Simulation summary

Crystal  Space group  System  Theory  Remark  Result  experiment
Pt2Sn3  P63/mmc  Ni substituting for Sn (10-fold site), 5.56% Ni  PBEsol+DMFT  -  largest lasting moment of a d shell in the paramagnet 0.496 μB; largest instantaneous moment of a d shell 1.010 μB  -
monoclinic Au3 In1 Pd3 Sb1  #6  -  HSE  -  calculated band gap 0.00 eV  -
monoclinic Ag3 Cu2 La2  #12  -  HSE  -  density of states within about 0.4 eV of the Fermi level 0.507 states/eV per atom  -
In2Ga2As3Sb  Cm  (010) surface, 8.4 Å film  HSEsol  -  calculated band gap 1.51 eV  -
ferroelectric LiNbO3  R3c  Ru substituting for Nb, 1 in 8  HSE  -  calculated widest gap near the Fermi level 2.704 eV; calculated gap between filled and empty levels 2.704 eV; net spin moment of the cell 3 μB; largest spin moment on one atom 2.063 μB  undoped LiNbO3 (ferroelectric, congruent, R3c): optical gap 3.94 eV (UV-VIS absorption)
monoclinic O6 Sc1 Sr2 Zr1(010) surface  #14  8.7 Å film  r²SCAN  -  mean distance to the nearest neighbour 2.124 Å; distance between the film's outermost nuclei 7.740 Å; shortest distance between two atoms 1.961 Å  -
hexagonal Sr1 Zn2(11-20) surface  #194  8.7 Å film  GGA-PBEsol  -  surface energy 0.76 J/m2  -
CsIF  I4/mmm  (101) surface, 8.5 Å film  optB86b-vdW  doubtful: it includes the strain energy of another functional's geometry  surface energy 0.25 J/m2  -
orthorhombic Ag2 O3 Si1  #59  -  SevenNet-0 (machine-learned potential)  -  formation energy -1.32 eV/atom  -
cubic Au1 In1 Sn1(110) surface  #216  11.7 Å film  r²SCAN  -  density of states within about 0.2 eV of the Fermi level 0.430 states/eV per atom  -
tetragonal As3 Ge1 Ir4 La2  #115  Sn on the Ge site, 1 in 4  PET-OMat-S (machine-learned potential)  -  substitution energy 0.93 eV  -
orthorhombic Ag7 Al3(110) surface  #25  4.7 Å film  r2SCAN+D3(BJ)  doubtful  density of states within about 0.2 eV of the Fermi level 0.304 states/eV per atom  -
paramontroseite VO2  Pnma  -  rSCAN  -  density of states within about 0.4 eV of the Fermi level 0.423 states/eV per atom; spin polarisation near the Fermi level 99.91 %; largest spin moment on one atom 1.094 μB  -
orthorhombic F6 Hg2 Tl1 W1  #71  -  GGA-PBEsol  -  density of states within about 0.4 eV of the Fermi level 0.830 states/eV per atom  -
tetragonal Ba1 Mg2 Pt1 Si1  #107  neutral Pt vacancy, 25-atom cell, from the pure elements  MACE-MPA-0 (machine-learned potential)  -  formation energy 2.39 eV  -
trigonal Nb1 S6 Te2 W3  #156  I on the S site (site 2 of 6), 1 in 18  MACE-MPA-0 (machine-learned potential)  doubtful: it includes the strain energy of another functional's geometry  substitution energy 1.63 eV  -
Co3Zn  R-3m  -  PET-OMat-S (machine-learned potential)  -  formation energy 0.03 eV/atom  -
In3Al3As4Sb2  Cm  Pb substituting for In (next to 2 As and 2 Sb), 1 in 9  PBEsol+D3  doubtful: it includes the strain energy of another functional's geometry  substitution energy 1.00 eV  -
triclinic Al7 Y3 Zn4  #2  -  LDA  -  density of states within about 0.4 eV of the Fermi level 0.365 states/eV per atom  -
orthorhombic B1 Pt3  #17  Ga on the B site, 1 in 8  r2SCAN+SOC  doubtful: it includes the strain energy of another functional's geometry  substitution energy 0.83 eV  -
τ-MnAl  P4/mmm  Fe substituting for Al, 1 in 16  HSE12s  -  density of states within about 0.4 eV of the Fermi level 0.353 states/eV per atom; spin polarisation near the Fermi level -51.39 %; largest spin moment on one atom 3.969 μB  -
Lu1 Sn2  -  (001) surface slab, about 8 Å thick, with Y for the outermost Lu  HSE  doubtful  density of states within about 0.2 eV of the Fermi level 0.379 states/eV per atom  -
MAX-phase V2GaC  -  Ge on the Ga site, 1 in 8  PET-MAD-S 1.6 (machine-learned potential)  -  substitution energy 0.16 eV  -
orthorhombic Ge2 Pd2 Pt1(010) surface  #36  20.4 Å film  rev-vdW-DF2  -  calculated band gap 0.00 eV  -